- cubic SrSnO3 in Pm-3m, at 5 GPa: r2SCAN lattice constant a 4.029 Å, density 6.457 g/cm³, mean distance to the nearest neighbour 2.181 Å, shortest distance from Sr to its first shell of neighbours 2.849 Å, longest distance from Sr to its first shell of neighbours 2.849 Å, change in volume -2.765 % [observed: SrSnO3 (perovskite, Pnma) at ambient pressure: density = 6.434 g/cm³ (from unit-cell volume)]
- WSeTe in P-6m2: PBE+D3(BJ) lattice constant a 3.385 Å, lattice constant c 13.28 Å, density 9.840 g/cm³, mean distance to the nearest neighbour 2.633 Å
- Ca6MnN5 in P6_3/mcm, non-spin-polarized: PBEsol lattice constant a 6.150 Å, lattice constant c 12.17 Å, density 3.043 g/cm³, mean distance to the nearest neighbour 2.171 Å [observed: Ca6MnN5 (P63/mcm): a = 6.227, c = 12.312 Å (powder X-ray diffraction)]
- SrBaRhO4 in I4mm, +1.2% biaxial strain in the (001) plane: PBEsol lattice constant a 3.976 Å, lattice constant c 12.83 Å, density 6.416 g/cm³, mean distance to the nearest neighbour 2.158 Å, shortest distance from Sr to its first shell of neighbours 2.541 Å, longest distance from Sr to its first shell of neighbours 2.818 Å